{"compound": "Sn4PbS5", "space_group": "I4/mmm, no. 139", "system": "+2% strain along [110], no Poisson relaxation", "method": "DFT (PBEsol)", "mean distance to the nearest neighbour [Å]": 2.841, "shortest distance from S to its first shell of neighbours [Å]": 2.822, "longest distance from S to its first shell of neighbours [Å]": 2.956}
{"compound": "Ir3PtGeSi3", "space_group": "Pm, no. 6", "system": "+2.4% strain along [010], no Poisson relaxation", "method": "DFT (PBE)", "theoretical band gap [eV]": 0.00}
{"compound": "Si2GeO6", "space_group": "C2, no. 5", "system": "-0.75% [100] uniaxial strain", "method": "GLLB-SC", "remark": "doubtful", "hole mass (harmonic mean over directions) [m_e]": 4.251}
{"compound": "ordered Cd0.1Zn0.9", "space_group": "Amm2, no. 38", "system": "P = 10 GPa", "method": "DFT (r2SCAN)", "lattice constant a [Å]": 4.343, "lattice constant b [Å]": 2.691, "lattice constant c [Å]": 23.36, "density [g/cm³]": 8.525, "mean distance to the nearest neighbour [Å]": 2.629, "shortest distance from Cd to its first shell of neighbours [Å]": 2.691}
{"compound": "cubic BaSnO3", "space_group": "Pm-3m", "system": "+1.2% biaxial strain in the (110) plane", "method": "DFT (PBE)", "theoretical smallest direct gap [eV]": 0.757, "experiment": "unstrained BaSnO3 (cubic perovskite, Pm-3m): smallest direct gap = 3.1 eV (single crystal, optical transmission)"}
{"compound": "GeSSe", "space_group": "P3m1, no. 156", "method": "PBE+D3(BJ)", "remark": "without LO-TO splitting", "top optical phonon [cm⁻¹]": 354}
{"compound": "ordered Ba0.5Sr0.5Al4", "space_group": "Cmmm, no. 65", "method": "DFT (PBE)", "remark": "doubtful", "shear modulus (Hill average) [GPa]": 42.26, "Young's modulus (Hill average) [GPa]": 100.4, "Poisson's ratio (Hill average)": 0.188, "longitudinal speed of sound in a polycrystal [km/s]": 5.881, "transverse speed of sound in a polycrystal [km/s]": 3.645, "elastic Debye temperature [K]": 420.7}
{"compound": "ScTlSe2", "space_group": "R-3m", "system": "-3.6% uniaxial strain along [0001]", "method": "DFT (PBEsol)", "mean transverse strain [%]": 1.195}